First-principles data

BaAu3Ga4 [P4/mmm] / PET-OMat-S (machine-learned potential) / cell volume per atom: 22.4 Å^3/atom
Nb / rSCAN / cell volume per atom: 17.9 Å^3/atom [measured: volume = 18.56 Å³/atom (diffraction)]
SnSeTe [P63mc] / rev-vdW-DF2 / cell volume per atom: 28.2 Å^3/atom
Ga₅Al₂SbAs₆ [R3m, rhombohedral], at 2 GPa / DFT (PBEsol) / cell volume per atom: 23.0 Å^3/atom
Y₃ScO₆ [Cmc2₁, orthorhombic] / DFT (PBEsol) / cell volume per atom: 13.2 Å^3/atom
ScInN2 [P4/mmm] / rSCAN / cell volume per atom: 12.0 Å^3/atom
MgZn₂O₃ [P3m1, trigonal] / DFT (PBEsol) / cell volume per atom: 11.9 Å^3/atom
Li2Ag4PtNi [R-3m] / PET-OMat-S (machine-learned potential) / cell volume per atom: 15.5 Å^3/atom
MoIr [R3̄m, rhombohedral] / PET-OMat-S (machine-learned potential) / cell volume per atom: 15.0 Å^3/atom [measured: MoIr (Pmma): volume = 14.64 Å³/atom (diffraction)]
NaCrO2 [C2/m] / MACE-MPA-0 (machine-learned potential) / cell volume per atom: 10.9 Å^3/atom
In4GaP2As3 [Imm2], +3% biaxial strain in the (100) plane / r2SCAN+rVV10 / cell volume per atom: 27.0 Å^3/atom
InGa3O6 [Cm], at 12 GPa / GFN1-xTB (tight binding) / cell volume per atom: 10.5 Å^3/atom
TiCoCu₂ [P4mm, tetragonal], at 4.5 GPa / PET-OMAD-S (machine-learned potential) / cell volume per atom: 11.8 Å^3/atom
GeSi₃ [Pmn2₁, orthorhombic], +1.5% biaxial strain in the (010) plane / SevenNet-l3i5 (machine-learned potential) / cell volume per atom: 21.6 Å^3/atom
VTiGe₂Si₂ [F222, orthorhombic] / rev-vdW-DF2 / cell volume per atom: 14.4 Å^3/atom
CuSbF2Br2 [P4mm] / PBE+D3(BJ) / cell volume per atom: 19.7 Å^3/atom
GaP [R3̄m, rhombohedral], +0.5% biaxial strain in the (11-20) plane / DFT (r2SCAN) / cell volume per atom: 20.5 Å^3/atom [measured: unstrained GaP (F-43m): volume = 20.24 Å³/atom (diffraction)]
HgGeBi₂ [P3m1, trigonal] / PET-MAD-S 1.6 (machine-learned potential) / cell volume per atom: 35.9 Å^3/atom
Dy₃Ni₂As₂P₂ [C2/c, monoclinic] / DFT (PBE) / cell volume per atom: 19.4 Å^3/atom
In2GeSiO7 [Cm] / MACE-MPA-0 (machine-learned potential) / cell volume per atom: 12.9 Å^3/atom
TaIrSi₂ [Pmn2₁, orthorhombic], -1.5% biaxial strain in the (001) plane / PET-OMat-S (machine-learned potential) / cell volume per atom: 14.3 Å^3/atom
Mg₂Te₃O₈ [C2/c, monoclinic] / DFT (PBEsol) / cell volume per atom: 14.4 Å^3/atom
cubic SrZrO3 [Pm-3m], at 5 GPa / RPBE / cell volume per atom: 14.4 Å^3/atom [measured: SrZrO3 (Pnma) at ambient pressure: volume = 13.79 Å³/atom (diffraction)]
V₃PtZn₈ [P4/mmm, tetragonal] / MACE-MPA-0 (machine-learned potential) (remark: not the ground state) / cell volume per atom: 14.3 Å^3/atom
Fe₂CoMn [P4/mmm, tetragonal] / DFT (PBE) / cell volume per atom: 11.3 Å^3/atom
VNbC2 [P-6m2] / DFT (PBEsol) / cell volume per atom: 9.9 Å^3/atom
alpha-Sn [Fd3̄m, cubic], +0.5% biaxial strain in the (001) plane / MACE-MPA-0 (machine-learned potential) / cell volume per atom: 35.9 Å^3/atom [measured: unstrained Sn (Fd-3m): volume = 34.19 Å³/atom (diffraction)]
LaB₂C₂ [P4/mbm, tetragonal], +1.5% uniaxial strain along [110] / PET-OMAD-S (machine-learned potential) / cell volume per atom: 11.5 Å^3/atom [measured: unstrained LaB2C2 (P4/mbm): volume = 11.55 Å³/atom (diffraction)]
Ba₂ZrTiO₆ [Pmm2, orthorhombic] / DFT (PBEsol) / cell volume per atom: 13.8 Å^3/atom
C [R3̄m, rhombohedral], started as R-3m (form 1) / GFN1-xTB (tight binding) / cell volume per atom: 8.7 Å^3/atom [measured: C (Fd-3m): volume = 5.67 Å³/atom (283 K, diffraction)]
Hf₇V [P6̄m2, hexagonal], -2% biaxial strain in the (0001) plane / PET-OMAD-S (machine-learned potential) / cell volume per atom: 20.2 Å^3/atom
Sr₂ZrRuO₆ [I4/m, tetragonal], +1% biaxial strain in the (001) plane / DFT (PBEsol) / cell volume per atom: 13.0 Å^3/atom